Computed values

## thortveitite (Sc2Si2O7) in C2/m
MS1 results
volume: 12 Å³ per atom
experiment: volume = 11.47 Å³/atom (diffraction)

## MoTaS4 in P-6m2, under uniaxial strain of -0.5% in the [0001] direction
rev-vdW-DF2 results
volume: 19 Å³ per atom

## CH7Ga3O in P-1
rVV10 results
volume: 14 Å³ per atom

## Pt2SnGeSe2 in P21
HSE results
volume: 19 Å³ per atom

## Cr8Al in I4/mmm, under uniaxial strain of +1% in the [001] direction
r²SCAN results
volume: 12 Å³ per atom

## CdZn3S3Se in Amm2
LAK results
volume: 23 Å³ per atom

## CsLuTe2 in P63/mmc
r2SCAN+SOC results
volume: 38 Å³ per atom

## MgSc2Ir in P4/mmm, biaxially strained by +1% in the (110) plane
GGA-PBEsol results
volume: 20 Å³ per atom

## TaMnIrNi in Pmmm
r²SCAN results
remark: doubtful
volume: 14 Å³ per atom

## ZrNiZnSi2 in I-4m2
HSE results
volume: 14 Å³ per atom

## B4PBiSb2 in Pmm2
r²SCAN results
volume: 17 Å³ per atom

## ordered SnTe0.125Se0.875 in Cm
rev-vdW-DF2 results
volume: 28 Å³ per atom

## Cd2Mg5S7 in R3m
MACE-MPA-0 (machine-learned potential) results
volume: 24 Å³ per atom

## Pt2NiRu3 in R3m
HSE results
volume: 16 Å³ per atom

## BaSb3 in P21/c
revTPSS results
volume: 36 Å³ per atom

## Cd2Zn2SSe3 in P3m1
WC results
volume: 24 Å³ per atom